LDA+U gives a nanosheet of rhombohedral VBr3 in #148 (1 layer) a magnetization M of 0.50 μB/atom.

PBEsol predicts that a (10-10)-oriented surface of rhombohedral FeNi in #166 (5.7 Å film) has a magnetization M of 1.72 μB/atom.

PBEsol predicts that monoclinic Ni2Co6SiGe3 in #6 has a magnetization M of 0.23 μB/atom.

r²SCAN gives a (10-10)-oriented surface of NiAs-type CrTe (3.5 Å film) a magnetization M of 2.00 μB/atom.

PBE predicts that the (100) surface of TiVO4 in Cmmm (13.0 Å film) has a magnetization M of 0.17 μB/atom.

PBEsol gives a (10-10)-oriented surface of rhombohedral NiPd in #166 (3.8 Å film) a magnetization M of 0.58 μB/atom.

r²SCAN predicts that face-centered cubic Co has a magnetization M of 1.83 μB/atom. Measurements on Co (Fm-3m) find a net moment of 1.75 μB/atom (extrapolated to 0 K, by extrapolation from cubic alloys).

PBEsol predicts that bcc Fe has a magnetization M of 2.16 μB/atom. Experiment gives it a saturation moment per atom of 2.22 μB (magnetization).